HISS+SOC run on GaInAsSb [#99] finished: mean atomic volume = 25.6 Å^3/atom
DFT-r2SCAN run on SnZn3Te4 [#121] finished: formation enthalpy = -0.35 eV/atom
r2SCAN+SOC run on YRu2Zn2C [P4/mmm] finished: formation enthalpy = -0.35 eV/atom
DFT-r2SCAN run on Cu2AlInW4O16 [C2] finished: mean atomic volume = 11.1 Å^3/atom
optB88-vdW run on A15 AuTa3, +1% biaxial strain in the (001) plane finished: density of states within about 0.2 eV of the Fermi energy = 1.487 states/eV per atom, strain energy per atom = 4.782 meV atom⁻¹, average in-plane stress (tensile positive) = 4.166 GPa
vdW-DF3-opt2 run on wurtzite BP [P63mc] finished: theoretical Eg^dir = 2.781 eV [experiment: BP (F-43m): smallest direct gap 4.25 eV (film, photo- and electroreflectance)]
DFT-PBEsol run on GaAg2SrGe [#107] finished: formation enthalpy = -0.37 eV/atom
DFT-r2SCAN run on Ga2In2AlN5 [R-3m], on the lattice of Sc2In2AlN5 finished: lowest Γ-point phonon frequency excluding acoustic modes (imaginary reported as negative) = -115.5 cm-1